Formula & Space group & Case & Method & Remark & Result & observed \\
\hline
Ru2Cu2Zn3Cd & Fmmm & +2% biaxial strain in the (001) plane & HSE06 & without LO-TO splitting & highest optical phonon frequency at Γ 271 cm⁻¹ & - \\
Co2TaSi2 & I4/mmm & - & HSE12s & - & min. optical phonon freq. at Γ (imag. as negative) 129.3 cm⁻¹ & - \\
Li$_2$Al$_2$S$_3$Se & #5 & - & PBEsol & - & relative permittivity ε$_r$ (electronic contribution, averaged over directions) 4.593; direction-averaged n(0) 2.143 & - \\
zinc silicate & #227 & - & r2SCAN+D3(BJ)-ATM & - & V/N 9.6 Å3/atom & Zn2SiO4 (R-3): volume 12.46 Å³/atom (diffraction) \\
LaTiNi$_2$ & #38 & - & PBEsol & without LO-TO splitting & highest optical phonon frequency at Γ 200 cm⁻¹ & - \\
Au2CdSnSe4 & I-42m & - & HSE06 & - & theoretical bandgap 0.00 eV & - \\
HfZr$_3$CN$_2$ & #44 & - & r2SCAN & - & D(E) averaged from about 0.2 eV below to about 0.2 eV above E$_F$ 0.584 states/eV per atom & - \\
CsAgO2 & Pmmm & - & N12 & - & G$_{Hill}$ 18.36 GPa; VRH-averaged elastic modulus E 47.71 GPa; Poisson's ratio (Hill) 0.299; v$_L$ (polycrystal) 3.343 km/s; transverse sound velocity v$_t$ of the polycrystalline aggregate 1.789 km/s & - \\
Cs3PO2S2 & Imm2 & - & HSE06 & - & theoretical minimum direct energy gap 4.220 eV & - \\
In$_3$AsS$_3$ & #8 & [001] axis strained uniaxially by +3% & PBEsol & doubtful: the gap is so narrow that the bands may be crossed or inverted & theoretical minimum direct energy gap 0.225 eV & - \\
CrRu$_2$Sn & #166 & - & r2SCAN & - & enthalpy of formation -0.15 eV per atom & - \\
vanadium ditelluride & #160 & - & r2SCAN+rVV10+SOC & - & D(E) averaged from about 0.2 eV below to about 0.2 eV above E$_F$ 0.215 states/eV per atom; maximum local spin moment 1.255 μB; maximum on-site orbital magnetic moment (absolute value) 0.010 μB & - \\
AgAlO2 & P63/mmc & - & PBEsol+D3(BJ) & without LO-TO splitting & highest optical phonon frequency at Γ 800 cm⁻¹ & AgAlO2 (3-layer polytype, R-3m): highest zone-centre phonon 711 cm⁻¹ (powder, Raman) \\
AuAg$_4$ & #71 & - & AM05 & - & min. optical phonon freq. at Γ (imag. as negative) 54.12 cm⁻¹ & - \\
In3AlAs2Sb2 & Pmm2 & +1% uniaxial strain along [010] & PBEsol & - & V/N 30.0 Å3/atom & - \\
W3Ge5As & C2 & - & PET-MAD-S 1.6 (machine-learned potential) & - & enthalpy of formation 0.24 eV per atom & - \\
HgCaC4N4S4 & I-4 & - & optB88-vdW & - & enthalpy of formation -0.24 eV per atom & - \\
Rh$_2$Ni$_2$Mg$_3$In & #69 & +1.5% equibiaxial strain in (100) & PBEsol & - & D(E) averaged from about 0.2 eV below to about 0.2 eV above E$_F$ 0.257 states/eV per atom; strain energy 3.478 meV per atom; avg. in-plane stress (+ = tension) 2.609 GPa & - \\
Ga$_3$AlSb$_4$ & #38 & - & HSE06 & - & mass density 5.170 g/cm^3; average nearest-neighbor distance 2.660 angstrom; cell length a 4.351 angstrom; cell length b 8.695 angstrom; c 12.28 angstrom; average distance between Ga and its 4 nearest neighbours 2.661 angstrom & - \\
Ba$_2$HfFeO$_6$ & #225 & - & r2SCAN & - & D(E) averaged from about 0.2 eV below to about 0.2 eV above E$_F$ 0.151 states/eV per atom; near-E$_F$ spin polarization 100 %; maximum local spin moment 3.486 μB & - \\
RbAlS$_2$ & #15 & - & HSE06+BSE & - & index of refraction at 589 nm (excitons included) 2.064 & - \\
Sc4PSe3 & Pm-3m & +2% biaxial strain in the (111) plane & HSE06 & doubtful & D(E) averaged from about 0.2 eV below to about 0.2 eV above E$_F$ 0.476 states/eV per atom & - \\
LiLuNiSn & F-43m & - & OFR2 & - & enthalpy of formation -0.59 eV per atom & - \\
CsYHgBr$_6$ & #149 & - & r2SCAN+D3(BJ) & - & V/N 40.2 Å3/atom & - \\